Simulation summary

| Formula | Space group | Case | lab value | Theory | Remark | Result |
|---|---|---|---|---|---|---|
| Al2Ga5Zn4 | C2/m | (100)-oriented surface, film 10.4 angstroms in thickness | - | DFT (r2SCAN) | - | work function 4.2 eV |
| ScPd5Zn4 | P4/mmm | (110) surface, 9.0 Å film | - | hybrid DFT (HSE06) | - | density of states within about 0.2 eV of the Fermi level 0.272 states/eV per atom |
| PdTi2N | R-3m | (11-20)-oriented surface, film 4.4 angstroms in thickness | - | DFT (r2SCAN) | - | surface energy 2.2 J/m² |
| pyrite-type PdSe2 | - | O_{Se}, on 1 of 16 sublattice sites | - | hybrid DFT (HSE06) | - | substitution energy 0.1 eV |
| Zn2CdMg3O6 | Pmm2 | - | - | mBEEF | - | theoretical widest gap near the Fermi level 1.823 eV; theoretical gap between filled and empty levels 1.823 eV |
| MoTi3Si4 | Cmc21 | (110)-oriented surface, film 11.7 angstroms in thickness | - | hybrid DFT (HSE06) | - | theoretical band gap 0.0 eV |
| Ca2NBr | R-3m | V_{Ca}^{0}, relative to the pure elements, supercell of 28 atoms | - | PBEsol+D3(BJ) | doubtful: it includes the strain energy of another functional's geometry | formation energy 5.7 eV |
| La8Ge5Sb | I-4 | neutral Ge vacancy (site 2 of 2), 28-atom cell, from the pure elements | - | PET-OMat-S (machine-learned potential) | - | formation energy 2.5 eV |
| Pd3Ba2As3 | Immm | V_{Pd}^{0} (site 2 of 4), relative to the pure elements, supercell of 32 atoms | - | DFT (r2SCAN) | - | formation energy 0.9 eV |
| Al4Ni2CoIr | R-3m | - | - | DFT (PBEsol) | - | density of states within about 0.4 eV of the Fermi level 0.543 states/eV per atom; spin polarisation near the Fermi level -6.52 %; largest spin moment on one atom 0.370 μB |
| Sr2PbO4-type SnCd2O4 | - | Ag_{Cd}, on 1 of 8 sublattice sites | - | r²SCAN+D3(BJ) | - | net spin moment of the cell 1 μB; largest spin moment on one atom 0.424 μB |
| In2Te | - | (100)-cut slab, around 9 Å in thickness | - | HSEsol | - | theoretical band gap 0.0 eV |
| PtTa8 | Fmmm | Ti_{Ta} (next to 8 Ta), on 1 of 32 sublattice sites | - | hybrid DFT (HSE06) | doubtful: it includes the strain energy of another functional's geometry | substitution energy 0.3 eV |
| TiS3 | Cmcm | 2D sheet, layer number N = 1 | bulk TiS3 (P21/m): band gap 1.07 eV (optical absorption) | rVV10 | - | theoretical smallest direct gap 0.349 eV |
| Pd3NiTi4Hf4 | Pm | - | - | vdW-DF-cx | doubtful: it includes the strain energy of another functional's geometry | formation energy -0.4 eV per atom |
| Fe2GeO5 | Cmcm | (001)-oriented surface, film 4.7 angstroms in thickness | - | PBEsol+DMFT | - | largest lasting moment of a d shell in the paramagnet 4.623 μB; largest instantaneous moment of a d shell 4.659 μB |
| Ti6GeSi2 | P31m | V_{Ge}^{0}, relative to the pure elements, supercell of 54 atoms | - | DFT (PBEsol) | - | formation energy 2.7 eV |
| AgPd3Ca2 | P63/mmc | V_{Ag}^{0}, relative to the pure elements, supercell of 36 atoms | - | PET-OMAD-S (machine-learned potential) | - | formation energy 1.1 eV |
| Sn6Sb2TeSe3 | P-1 | S substituting for Se (site 2 of 2), 1 in 9 | - | r²SCAN+rVV10+SOC | doubtful: the cells may differ in a second way, such as a distortion that only some of them made, so their differences needn't come from the stated change | density of states within about 0.4 eV of the Fermi level 0.372 states/eV per atom |
| Al5W | P6322 | Rh_{W}, on 1 of 8 sublattice sites | - | MACE-MPA-0 (machine-learned potential) | - | substitution energy -0.9 eV |
| In3Sr2Ba | P4/mmm | (110)-oriented surface, film 8.6 angstroms in thickness | - | optB88-vdW | - | density of states within about 0.2 eV of the Fermi level 0.932 states/eV per atom |
| AlAgY | P-62m | (10-10)-oriented surface, film 12.4 angstroms in thickness | - | DFT (r2SCAN) | - | mean distance to the nearest neighbour 2.799 Å; distance between the film's outermost nuclei 11.10 Å; shortest distance between two atoms 2.662 Å |
| BaSF | C2/m | (100)-oriented surface, film 11.7 angstroms in thickness | - | hybrid DFT (HSE06) | - | mean distance to the nearest neighbour 2.395 Å; distance between the film's outermost nuclei 10.61 Å; shortest distance between two atoms 2.084 Å |
| Rb | I4/mmm | (001) surface, 21.3 Å film | - | hybrid DFT (HSE06) | doubtful: it includes the strain energy of another functional's geometry | surface energy 0.1 J/m² |